compound; space group; system; experiment; method; volume [Å³ per atom]
AgCuSc2Se4; I-42m; +1.5% uniaxial strain along [001]; -; PBEsol; 25.0
trigonal B6As5N; P31m; -; -; PBEsol; 12.1
LaMg6In2; P4/mmm; -; -; vdW-DF3-opt2; 24.7
monoclinic Sc2Cu2SO3; Cm; -; -; r2SCAN; 13.6
hexagonal MgGeS2; P63mc; -; -; r2SCAN+rVV10+SOC; 22.6
orthorhombic scandium copper rhodium silicide (Sc2Cu3RhSi4); C222; -; -; HSE06; 14.9
tetragonal lithium barium tin oxide (Li2BaSnO4); I-42m; -; -; rigid-ion Morse (force field); 13.9
tetragonal intermetallic Zr5Ru3; P4/mmm; -2.25% strain applied along the [110] axis; -; r2SCAN+SOC; 18.5
orthorhombic zinc cadmium indium sulfide (Zn3Cd2In2S8); F222; (001)-plane biaxial strain: -2.4%; -; HSE06; 22.9
rhombohedral cesium gold rhodium chloride (CsAu2RhCl6); R-3; under 6 GPa; -; SevenNet-0 (machine-learned potential); 23.4
orthorhombic ordered Rb0.5Li0.5Br; Immm; +0.75% strain applied along the [100] axis; unstrained Rb0.5Li0.5Br (Cmcm): volume 31.56 Å³/atom (diffraction); vdW-DF2; 33.0
cubic In; Pm-3n; -; In (I4/mmm): volume 26.14 Å³/atom (diffraction); PBEsol; 25.7
monoclinic intermetallic TaNb2V2; Cm; -; -; r2SCAN+SOC; 16.2
cubic Al6GaBN8; F-43m; under 6 GPa; -; PET-MAD-S 1.6 (machine-learned potential); 9.7
trigonal BeCd2SSe2; P3m1; -; -; HSE03; 23.7
tetragonal intermetallic TaRhNiLi; I-4m2; -; -; r2SCAN+rVV10; 13.2
NbW2Mo5; I4/mmm; -; -; PET-OMAD-S (machine-learned potential); 15.7
monoclinic potassium thallium lithium iodide (KTlLi3I5); Cm; -; -; r2SCAN; 34.8
orthorhombic intermetallic Cu2PtAl3; Cmmm; -; -; LDA; 13.2
wurtz-stannite GaCd2AgSe4; -; -; -; HSE06; 27.1
cubic GaCuC4N4; P-43m; +1.5% strain applied along the [111] axis; -; r2SCAN; 19.6
Au7Pt; Fm-3m; -; -; MS2; 16.6
cubic CaHe2TiF6; Fm-3m; -; -; SevenNet-l3i5 (machine-learned potential); 14.4
1T-PdTe2; -; -; volume 23.90 Å³/atom (113 K, diffraction); SCAN+rVV10; 23.7